Calculated properties

BF2 (P2_1/c)
functional: r2SCAN+D3(BJ)
remark: doubtful: two programs disagree under rVV10
lattice constant a: 4.707 Å
lattice constant b: 6.353 Å
lattice constant c: 6.336 Å
observed: a = 4.826 Å (single crystal, single-crystal X-ray diffraction, on the paper's own axes)

D03 Cu3Al, uniaxial strain ∥ [111]: +1.5%
functional: DFT (r2SCAN)
lattice constant a: 5.801 Å
density: 7.406 g/cm³
mean distance to the nearest neighbour: 2.502 Å
shortest distance from Cu to its first shell of neighbours: 2.502 Å
longest distance from Cu to its first shell of neighbours: 2.542 Å
mean transverse strain: -0.270 %
observed: unstrained Cu3Al (DO_3, Fm-3m): a = 5.84 Å

AlB2PAs2 (Imm2), uniaxial strain ∥ [010]: -2%
functional: DFT (PBEsol)
lattice constant a: 3.510 Å
lattice constant b: 10.32 Å
lattice constant c: 5.128 Å
density: 4.102 g/cm³
mean distance to the nearest neighbour: 2.056 Å
shortest distance from Al to its first shell of neighbours: 2.312 Å

Mo2Si (I4/mcm)
functional: DFT (r2SCAN)
lattice constant a: 5.933 Å
lattice constant c: 4.918 Å
density: 8.441 g/cm³
mean distance to the nearest neighbour: 2.522 Å
mean distance from Si to its 10 nearest neighbours: 2.534 Å

MnAlSn (Pnma), (001)-plane biaxial strain: -0.8%
functional: hybrid DFT (HSE06)
lattice constant a: 6.458 Å
lattice constant b: 3.203 Å
lattice constant c: 8.694 Å
density: 7.411 g/cm³
mean distance to the nearest neighbour: 2.587 Å
shortest distance from Mn to its first shell of neighbours: 2.563 Å

SrBi2Al2O7 (R32)
functional: DFT (r2SCAN)
lattice constant a: 5.433 Å
lattice constant c: 23.37 Å
density: 5.600 g/cm³
mean distance to the nearest neighbour: 1.878 Å

Sc2InAl2N5 (R-3m), pressure: 8 GPa
functional: DFT (r2SCAN)
lattice constant a: 3.051 Å
lattice constant c: 37.49 Å
density: 5.419 g/cm³
mean distance to the nearest neighbour: 2.130 Å
shortest distance from Sc to its first shell of neighbours: 2.195 Å
longest distance from Sc to its first shell of neighbours: 2.196 Å

LaBiRuAlO6 (R3), at 3 GPa
functional: DFT (r2SCAN)
lattice constant a: 5.565 Å
lattice constant c: 12.87 Å
density: 8.254 g/cm³
mean distance to the nearest neighbour: 2.009 Å
change in volume: -1.594 %

Rb2NbSeCl5 (I4mm)
functional: DFT (r2SCAN)
lattice constant a: 7.156 Å
lattice constant c: 10.34 Å
density: 3.261 g/cm³
mean distance to the nearest neighbour: 2.676 Å
mean distance from Cl to its nearest neighbour: 2.455 Å

Fr2RhF5 (P4/mmm), -3% biaxial strain in the (001) plane
functional: DFT (r2SCAN)
lattice constant a: 6.553 Å
lattice constant c: 4.101 Å
density: 6.072 g/cm³
mean distance to the nearest neighbour: 2.269 Å
shortest distance from Rh to its first shell of neighbours: 1.975 Å
longest distance from Rh to its first shell of neighbours: 2.050 Å

LaPtSbO6 (P312), (0001)-plane biaxial strain: -0.8%
functional: DFT (r2SCAN)
lattice constant a: 5.232 Å
lattice constant c: 5.266 Å
density: 7.340 g/cm³
mean distance to the nearest neighbour: 2.045 Å
shortest distance from O to its first shell of neighbours: 1.994 Å
longest distance from O to its first shell of neighbours: 2.011 Å

SiO2 (silica) (Ibam)
functional: DFT (r2SCAN)
lattice constant a: 4.849 Å
lattice constant b: 10.77 Å
lattice constant c: 8.929 Å
density: 2.568 g/cm³
mean distance to the nearest neighbour: 1.609 Å
observed: SiO2 (tridymite, orthorhombic): density = 2.27 g/cm³

GaTaO4 (gallium tantalate) (Cmmm)
functional: DFT (r2SCAN)
lattice constant a: 6.485 Å
lattice constant b: 6.672 Å
lattice constant c: 3.034 Å
density: 7.962 g/cm³
mean distance to the nearest neighbour: 1.981 Å
shortest distance from Ta to its first shell of neighbours: 1.973 Å

half-Heusler ZrRhBi
functional: DFT (r2SCAN)
lattice constant a: 6.407 Å
density: 10.18 g/cm³
mean distance to the nearest neighbour: 2.774 Å
mean distance from Bi to its 4 nearest neighbours: 2.774 Å

NbCoSi (P4/nmm)
functional: DFT (r2SCAN)
lattice constant a: 3.595 Å
lattice constant c: 6.199 Å
density: 7.457 g/cm³
mean distance to the nearest neighbour: 2.402 Å

Hf3S2SeTe3 (R3)
functional: r2SCAN+D3(BJ)
lattice constant a: 6.614 Å
lattice constant c: 19.30 Å
density: 7.230 g/cm³
mean distance to the nearest neighbour: 2.665 Å
shortest distance from Hf to its first shell of neighbours: 2.540 Å
longest distance from Hf to its first shell of neighbours: 2.889 Å

baddeleyite-type TaNO
functional: DFT (r2SCAN)
lattice constant a: 4.979 Å
lattice constant b: 5.043 Å
lattice constant c: 5.195 Å
density: 10.89 g/cm³
mean distance to the nearest neighbour: 2.026 Å
β of the conventional cell: 99.57 °
observed: a = 4.967, b = 5.035, c = 5.183 Å (baddeleyite (monoclinic), 300 K, powder XRD, on the paper's own axes)

CoPt3Si8 (Pm-3m)
functional: DFT (r2SCAN)
lattice constant a: 5.647 Å
density: 8.011 g/cm³
mean distance to the nearest neighbour: 2.371 Å

Zn6S4SeTe (P3m1)
functional: DFT (r2SCAN)
lattice constant a: 3.929 Å
lattice constant c: 19.30 Å
density: 4.681 g/cm³
mean distance to the nearest neighbour: 2.364 Å

wurtzite ZnTe (P63mc), +1.2% biaxial strain in the (0001) plane
functional: DFT (r2SCAN)
lattice constant a: 4.365 Å
lattice constant c: 7.054 Å
density: 5.507 g/cm³
mean distance to the nearest neighbour: 2.656 Å
shortest distance from Zn to its first shell of neighbours: 2.656 Å
longest distance from Zn to its first shell of neighbours: 2.666 Å
observed: unstrained ZnTe (cubic, F-43m): density = 5.51 g/cm³ (298 K); unstrained ZnTe (hexagonal high-temperature form, P63mc): a = 4.31, c = 7.09 Å (high-temperature form, above 430 C)

CsAgF5 (C2/m)
functional: DFT (r2SCAN)
remark: doubtful: two programs disagree under PBEsol
lattice constant a: 11.02 Å

Li2CdZnP2 (R3m)
functional: DFT (r2SCAN)
lattice constant a: 4.172 Å
lattice constant c: 20.51 Å
density: 4.087 g/cm³
mean distance to the nearest neighbour: 2.498 Å

ZnHgSe2 (Cm), uniaxial strain ∥ [001]: +2%
functional: DFT (r2SCAN)
lattice constant a: 15.47 Å
lattice constant b: 4.122 Å
lattice constant c: 7.415 Å
density: 6.738 g/cm³
mean distance to the nearest neighbour: 2.518 Å
shortest distance from Se to its first shell of neighbours: 2.454 Å

SrMo2Si2C (P4/mmm)
functional: DFT (r2SCAN)
lattice constant a: 4.212 Å
lattice constant c: 5.594 Å
density: 5.816 g/cm³
mean distance to the nearest neighbour: 2.360 Å
shortest distance from Si to its first shell of neighbours: 2.522 Å
longest distance from Si to its first shell of neighbours: 2.607 Å